## Ga3AlO6 (space group #146)
DFT (PBEsol) results
remark: without LO-TO splitting
ω_max(Γ): 687 cm^-1

## BiNiO3 (bismuth nickelate) (space group #161)
SevenNet-l3i5 (machine-learned potential) results
remark: doubtful: it relaxed to a cell whose proportions differ from the given one's by over 8%
volume: 13 Å^3/atom

## Cr2WMoN4 (space group #8), +2.4% biaxial strain in the (100) plane, other dimensions held
PET-OMat-S (machine-learned potential) results
strain energy: 19.59 meV atom⁻¹
mean biaxial stress (tension positive): 13.07 GPa

## CuSbOSe (space group #160)
SevenNet-0 (machine-learned potential) results
lowest zone-center optical phonon frequency (negative if imaginary): 33.59 cm^-1

## Cs2HgTe (space group #225)
DFT (PBEsol) results
volume: 43 Å^3/atom

## MgNb2O6 (magnesium niobate) (space group #14)
SevenNet-0+D3(BJ) (machine-learned potential) results
ΘD (elastic): 509.0 K

## In4N3As (space group #38), +1% biaxial strain in the (010) plane
DFT-LDA results
volume: 18 Å^3/atom

## Pb5SeTe4 (space group #166), -1.5% uniaxial strain along [11-20]
DFT (PBEsol) results
strain energy: 1.155 meV atom⁻¹
σ_uniaxial (tensile > 0): -0.753 GPa

## zinc-blende cadmium sulfide
PET-OMat-S+D3(BJ) (machine-learned potential) results
volume: 25 Å^3/atom
lab value: volume 24.81 Å³/atom (diffraction)

## GeSi5N8 (space group R-3m)
DFT (PBEsol) results
electron effective mass m*: 0.33 mₑ

## TaMnB4 (space group Pmmm)
r2SCAN meta-GGA results
net magnetic moment μ: 0.0 μ_B/atom

## Cd2SeTe (space group P-6m2)
DFT (PBEsol) results
average DOS within approximately ±0.2 eV of the Fermi level: 0.161 states/eV per atom
average Fermi velocity: 3.819 10⁵ m/s

## Ga4TeSeS2, two-dimensional crystal, +2% biaxial strain in its plane
DFT-LDA results
remark: doubtful
IP: 5.8 eV

## tetragonal magnesium fluoride
DFT-LDA results
lowest zone-center optical phonon frequency (negative if imaginary): 74.59 cm^-1
direction-averaged optical dielectric constant: 2.054
n∞ (orientational average): 1.433
double refraction (ne − no): 0.014
lab value: electronic permittivity 1.9 (rutile), refractive index 1.35 (at 4000 nm), size of the birefringence 0.012 (single crystal, green light, optically positive)

## Ta2NbSi6 (space group C222)
MACE-MPA-0 (machine-learned potential) results
bulk modulus K: 247 GPa

## MgZn2O3 (space group #156)
DFT (PBEsol) results
volume: 12 Å^3/atom

## In2AlP2As (space group #8)
PBE0 results
calculated smallest valence-to-conduction band gap at the same k-point: 2.485 eV

## Al5PAs2Sb2 (space group #8), +2.4% uniaxial strain along [001]
HSE06@PBE results
calculated smallest valence-to-conduction band gap at the same k-point: 1.647 eV

## CrMnO4 (space group #65)
SevenNet-0 (machine-learned potential) results
lowest zone-center optical phonon frequency (negative if imaginary): 76.48 cm^-1

## GeSi3O8 (space group #5), -1.5% biaxial strain in the (001) plane
HSE06@PBE results
calculated smallest valence-to-conduction band gap at the same k-point: 6.619 eV

## MoTe2 (molybdenum ditelluride), two-dimensional crystal
HSE06 hybrid DFT results
calculated bandgap: 1.5 eV

## ZrTiSi2 (space group #11), +1.6% biaxial strain in the (001) plane, other dimensions held
DFT (PBE) results
average nearest-neighbor distance ⟨dNN⟩: 2.584 Å
smallest first-neighbour distance of silicon: 2.461 Å
maximum first-shell Si–neighbour separation r_max: 2.895 Å

## Mg3CdZn2Se6 (space group #156)
r2SCAN+D4 results
electron effective mass m*: 0.16 mₑ

## Mo2SeTe3 (space group P3m1), -1.2% biaxial strain in the (0001) plane
DFT-LDA results
directionally averaged hole effective mass (harmonic mean): 1.682 mₑ

## Mn5CdTe (space group #123)
WC results
average DOS within approximately ±0.4 eV of the Fermi level: 0.867 states/eV per atom
maximum atom-resolved spin moment: 3.006 μ_B

## ZrTiO4 (space group Cm), +3% biaxial strain in the (001) plane
DFT (PBEsol) results
electron effective mass m*: 0.85 mₑ

## LiFeF4 (space group #141)
r2SCAN meta-GGA results
remark: not the ground state
maximum atom-resolved spin moment: 4.263 μ_B

## LaNiAl2 (space group #65)
vdW-DF-cx results
remark: doubtful: it includes the strain energy of another functional's geometry
E_f: -0.5 eV atom⁻¹

## MgZnAl4O8 (space group Cm)
rigid-ion Morse (force field) results
arithmetic mean of the Voigt and Reuss shear moduli: 38.18 GPa
Young's modulus (Voigt–Reuss–Hill average): 108.1 GPa
Poisson's ratio (Voigt–Reuss–Hill average): 0.416
longitudinal sound velocity vl (polycrystalline): 8.116 km/s
vt (polycrystal): 3.078 km/s
ΘD (elastic): 489.4 K

## Hf2NbTi3C6 (space group #12), -2.4% biaxial strain in the (001) plane
DFT (PBEsol) results
average DOS within approximately ±0.4 eV of the Fermi level: 0.212 states/eV per atom

## PbAl2ZrO6 (space group I-42m)
rSCAN results
directionally averaged hole effective mass (harmonic mean): 0.764 mₑ

## Ta3VC4 (space group #11)
DFT-LDA results
calculated bandgap: 0.0 eV